Calculations on SbAl3N2P2 in Pm (at 20 GPa) with DFT-PBEsol yield a unit cell dimension a of 4.912 angstrom, a unit-cell edge length b of 2.993 angstrom, a unit cell dimension c of 6.836 angstrom, a mass density of 4.840 g/cc, an average distance from each atom to its closest neighbor of 1.966 angstrom and an average distance from the Al site to the atoms in its nearest-neighbour shell of 1.835 angstrom.
With PET-MAD-S 1.6 (machine-learned potential), we obtain for SnGe in I-4m2, no. 119 an average volume per atom of 29.1 A^3/atom.
With AM05, we obtain for Ni4SeTe3 in P-3m1, no. 164 (P-3m1 ordering, 25% unlike pairs) (remark: doubtful: the average over energy may be far from the value at the Fermi level itself, and can even change the other way) a DOS within ~0.4 eV of EF of 0.686 states/eV per atom.
Calculations on Ge7C in P3m1 with PET-OMAD-S (machine-learned potential) yield a Voigt–Reuss–Hill shear modulus of 42.84 GPa, an E_Hill of 108.0 GPa, a single-crystal elastic constant C11 of 127.7 GPa, a single-crystal elastic constant C12 of 49.34 GPa, a single-crystal elastic constant C13 of 39.99 GPa and a single-crystal elastic constant C33 of 166.9 GPa.
Calculations on Zr6CN3 in R3, no. 146 (+1.5% strain applied along the [0001] axis) with DFT-PBE yield an average volume per atom of 14.9 A^3/atom.
With mBJ, we obtain for Ruddlesden-Popper Sr2SnO4 in I4/mmm, no. 139 (biaxially strained by +0.8% in the (110) plane) (remark: doubtful) a hole effective mass (harmonic mean over directions) of 1.721 m0.
Calculations on SnSi5C6 in Cm, no. 8 (biaxially strained by -3.6% in the (001) plane) with MACE-MPA-0 (machine-learned potential) yield an energy difference ΔE with respect to the unstrained lattice of 38.37 meV/atom and a mean biaxial stress (tension positive) of -15.61 GPa.
With DFT (LDA), we obtain for NaI in Fm-3m an effective mass of electrons of 0.24 m0.
With DFT (r2SCAN), we obtain for CsRbGe2Br6 in Pm, no. 6 a hole effective mass (harmonic mean over directions) of 2.985 m0.
Calculations on a two-dimensional crystal of SnO (in-plane uniaxial ε = +2.4%, ⊥ shortest lattice translation) with DFT-PBEsol yield an energy difference ΔE with respect to the unstrained lattice of -0.363 meV/atom and a uniaxial stress as force per unit width (positive for tension) of -0.088 N/m.
With DFT-PBE, we obtain for SrCu2Ga in R-3m (+0.5% uniaxial strain along [0001]) a computed band gap Eg of 0.00 eV.
Calculations on hexagonal close-packed Tc (+1.2% strain applied along the [1-100] axis) with vdW-DF-cx yield an average volume per atom of 14.1 A^3/atom. In experiments on unstrained Tc (P63/mmc), the volume is 14.30 Å³/atom (diffraction).
With DFT-PBE, we obtain for marcasite-type RuAs2 in Pnnm, no. 58 a lowest optical phonon frequency at Γ (imaginary shown as negative) of 125.5 cm⁻¹.
Calculations on In4Ga3P6As in Cm, no. 8 with r2SCAN+D3(BJ) yield a hole effective mass (harmonic mean over directions) of 0.179 m0.
Calculations on Si2GeO6 in C2, no. 5 (biaxially strained by +1.6% in the (001) plane) with rigid-ion Morse (force field) yield an energy difference ΔE with respect to the unstrained lattice of 1.564 meV/atom and a mean biaxial stress (tension positive) of 1.142 GPa.
Calculations on double perovskite Sr2AlSbO6 with PET-OMAD-S (machine-learned potential) yield an average volume per atom of 11.7 A^3/atom.
With DFT (LDA), we obtain for 1T-TiSe2 in P-3m1, no. 164 a bulk modulus K of 52 GPa.
Calculations on Pb3SeTe2 in P-3m1, no. 164 (P = 2 GPa) with DFT (r2SCAN) yield a computed band gap Eg of 0.87 eV.
Calculations on Ba3C in P6_3/mcm, no. 193 (biaxially strained by -0.5% in the (0001) plane) with PET-OMat-S (machine-learned potential) yield an average volume per atom of 47.2 A^3/atom.
Calculations on HfCo6Ge6 in P6/mmm, no. 191 (biaxially strained by +2.4% in the (0001) plane) with DFT-PBEsol yield an average volume per atom of 13.1 A^3/atom.
Calculations on GeSi4C4Sn in Imm2, no. 44 (biaxially strained by -1% in the (001) plane) with DFT-PBE (remark: doubtful) yield an energy difference ΔE with respect to the unstrained lattice of 2.497 meV/atom.
With DFT (LDA), we obtain for Ni4Hg3Sn3 in P2/m, no. 10 a computed band gap Eg of 0.00 eV.
Calculations on diamond cubic Si in Fd-3m with GFN1-xTB (tight binding) yield a Vickers hardness HV from an empirical formula of 7.095 GPa, a longitudinal wave velocity of the polycrystalline aggregate of 8.314 km/s, an isotropic aggregate VS of 4.706 km/s and a θD from elastic constants of 556.2 K. In experiments on it, the microindentation hardness is 1150 kgf/mm², the longitudinal speed of sound is 9 km/s (anisotropic), the transverse speed of sound is 5.41 km/s and the Debye temperature is 640 K.
With DFT-PBE, we obtain for Pd5PtGeSi2 in Amm2, no. 38 an E_form of -0.61 eV per atom.
With DFT (LDA), we obtain for ZrMoN2 in P-3m1, no. 164 (P-3m1 ordering, 8% unlike pairs) (remark: doubtful: it includes the strain energy of another functional's geometry) an E_form of -1.21 eV per atom.
Calculations on KBaTiNbO6 in F-43m, no. 216 with DFT (r2SCAN) yield an effective mass of electrons of 0.52 m0.
Calculations on CuBiOTe in P4/nmm (+1% biaxial strain in the (001) plane) with MACE-MPA-0 (machine-learned potential) yield an average volume per atom of 20.2 A^3/atom.
Calculations on Ca3SnI8 in P3m1, no. 156 (biaxially strained by +0.5% in the (0001) plane) with rev-vdW-DF2 yield an energy difference ΔE with respect to the unstrained lattice of 0.171 meV/atom and a mean biaxial stress (tension positive) of 0.163 GPa.
With DFT (LDA), we obtain for CdZn4Te5 in I-4m2, no. 119 ((001) in-plane biaxial strain of +1.5%, no out-of-plane cell relaxation) a computed band gap Eg of 0.97 eV.
Calculations on Li8HfO6 in R-3 with DFT (r2SCAN) yield a computed direct band gap of 6.344 eV.
Calculations on GaAl2N3 in P-3m1, no. 164 with HSE06@PBE yield a computed direct band gap of 3.941 eV. In the lab, GaAl2N3 (alloy, P63mc) shows a band gap of 4.87 eV (film, optical transmittance and reflectance).
Calculations on Rb2Mg8YLuSb8 in C2/m, no. 12 with DFT-PBEsol yield a minimum first-shell distance around Mg of 2.789 angstrom and a maximum first-shell Mg–neighbour separation r_max of 3.330 angstrom.